First-principles data

We ran PET-OMAD-S+D3(BJ) (machine-learned potential) on CsMg2Cd2As3 [Pmmm] and found that its bulk modulus is 34 GPa.
When LiTaNb2O8 [Cm] is calculated with optB86b-vdW (remark: doubtful: it includes the strain energy of another functional's geometry), the excess enthalpy over a mechanical mixture of Cm LiNb3O8 and Cm LiTa3O8 is 6.865 meV per atom.
When MgSiO3 [R32] (at 6 GPa) is calculated with SCAN, the cell volume per atom is 8.4 Å3/atom. As measured, MgSiO3 (Pbca) at ambient pressure has a volume of 10.41 Å³/atom (diffraction).
When PbZn3SSe3 [Cm] (lattice parameters set to HgZn3SSe3 values) is calculated with HSE06 (remark: without LO-TO splitting), the ω_max(Γ) is 331 1/cm.
When Ag2CuAsTe4 [I-4] (biaxially strained by +1% in the (110) plane) is calculated with PBEsol (remark: without LO-TO splitting), the ω_max(Γ) is 187 1/cm.
When Ba2GeI6 [R-3m] is calculated with optB88-vdW, the cell volume per atom is 43.9 Å3/atom.
We ran PBEsol on Sr2SiO4 [I4/mmm] and found that its CBM effective mass is 0.53 m_0.
When NiCuAl [Imma] is calculated with EAM (force field) (remark: doubtful: it relaxed to a cell whose proportions differ from the given one's by over 8%), the lowest zone-center optical phonon frequency (negative if imaginary) is -120.2 1/cm.
When CoCuPt8 [Cmmm] is calculated with HSEsol, the average DOS within approximately ±0.2 eV of the Fermi level is 0.526 states/eV per atom, the spin polarization ratio near the Fermi energy is -31.65 % and the maximum site-projected spin moment is 2.431 μB.
When HfPtPdAg [I-4m2] is calculated with PET-OMAD-S (machine-learned potential) (remark: without LO-TO splitting), the ω_max(Γ) is 176 1/cm.
We ran r2SCAN on Ba2Nb2O7 [C2/m] (at p = 4 GPa) and found that its largest O–ligand distance in the first coordination shell is 1.970 angstrom and its (V − V0)/V0 is -17.52 %.
We ran r2SCAN on WMo2 [P4/nmm] (lattice parameters set to TaMo2 values) and found that its average DOS within approximately ±0.2 eV of the Fermi level is 0.512 states/eV per atom, its directionally averaged bare plasma frequency is 7.413 eV, its ħω_p,ab is 7.489 eV, its free-carrier plasma energy in the c direction is 7.260 eV, its direction-averaged ρλ is 7.791 10⁻¹⁶ Ω m² and its basal-plane resistivity scaling figure of merit (ρ0λ) is 7.759 10⁻¹⁶ Ω m².
When ordered Cu2ZnSiSe0.5S3.5 [Pm] is calculated with PBEsol, the longitudinal sound velocity vl (polycrystalline) is 5.627 km s⁻¹, the vt (polycrystal) is 2.907 km s⁻¹ and the elastic Debye temperature θD is 370.3 K.
When kesterite MgCu2SnSe4 (shear strain of +4.5% between the [110] and [001] directions) is calculated with B3LYP, the theoretical minimum vertical band gap is 1.175 eV.
When In2STe2 [Imm2] is calculated with SCAN+rVV10, the cell volume per atom is 32.6 Å3/atom.
When C2MgN2S2 [P21/c] (lattice parameters set to C2HgN2S2 values) is calculated with r2SCAN+D3(BJ) (remark: without LO-TO splitting), the ω_max(Γ) is 2158 1/cm.